Calculations on Ge substituting for N (site 2 of 4) in α-Si3N4 (P31c) (1 in 16) with MACE-MPA-0 (machine-learned potential) yield a substitutional energy of 7.23 eV.
With MACE-MPA-0 (machine-learned potential), we obtain for As substituting for Sb in rock salt YSb (1 out of 16) a substitutional energy of -0.58 eV.
With r2SCAN, we obtain for AgCuSn (I4/mmm) a near-Fermi-level density of states (DOS, window half-width ≈ 0.2 eV) of 0.304 states/eV per atom.
With PET-MAD-S 1.6 (machine-learned potential), we obtain for a (110)-oriented surface of vacancy-ordered double perovskite Cs₂SnCl₆ (Fm3̄m) (11.0 Å slab) a surface energy per unit area of 0.12 J/m2.
With PBEsol, we obtain for a (101̄0)-oriented surface of NiAs-type BiNi (14.2 Å slab) a surface energy per unit area of 0.86 J/m2.
Calculations on a neutral vacancy on the S sublattice (site 3 of 4) in TiZrS₄ (P3m1) (24-atom cell, μ_i = μ_i(pure element)) with LDA (remark: doubtful: it includes the strain energy of another functional's geometry) yield an E_form of 2.38 eV.
With HSE06, we obtain for a (112̄0)-oriented surface of HgZnSSe (P3m1) (8.0 Å slab) an electron affinity χ of 3.99 eV.
Calculations on Fe₂CoNi (P4/mmm) with EAM (force field) yield a bulk modulus of 141 GPa.
With PBEsol, we obtain for C substituting for B in Sc₃BIn (R3̄m) (1 out of 7) a substitutional energy of -1.46 eV.
Calculations on a neutral vacancy on the Sn sublattice (site 1 of 3) in Au₅CuSn₆ (P3̄m1) (36-atom cell, μ_i = μ_i(pure element)) with r2SCAN (remark: doubtful) yield an E_form of 1.03 eV.
Calculations on vanadium substituting for Cr in Cr₃Ga (Pm3̄n) (1 out of 24) with PBEsol yield a substitutional energy of -0.35 eV.
With PBEsol, we obtain for the (010) surface of GeSiO4 (Cmmm) (6.1 Å film) an electron affinity χ of 5.44 eV.
Calculations on O substituting for N in ScGaN₂ (R3̄m) (1 out of 14) with PBE yield a cell length a of 3.132 Å, a cell length c of 15.07 Å, an average distance from the dopant site to its 6 nearest neighbors of 2.273 Å and a relative variation of the volume per atom of 0.171 %.
Calculations on a (110)-oriented surface of zinc blende GaP (F4̄3m) (15.4 Å slab) with PBE+D3(BJ) yield an electron affinity χ of 4.17 eV. When it is measured, the electron affinity is 3.74 eV ((110) face, photoemission ionisation energy less the band gap).
Calculations on the (110) surface of CoCuAl (F-43m) (3.9 Å film) with optB86b-vdW yield a calculated E_gap of 0.00 eV.
Calculations on a neutral vacancy on the As sublattice in BAlAs₂ (P4̄m2) (32-atom cell, μ_i = μ_i(pure element)) with PBE yield an E_form of 2.43 eV.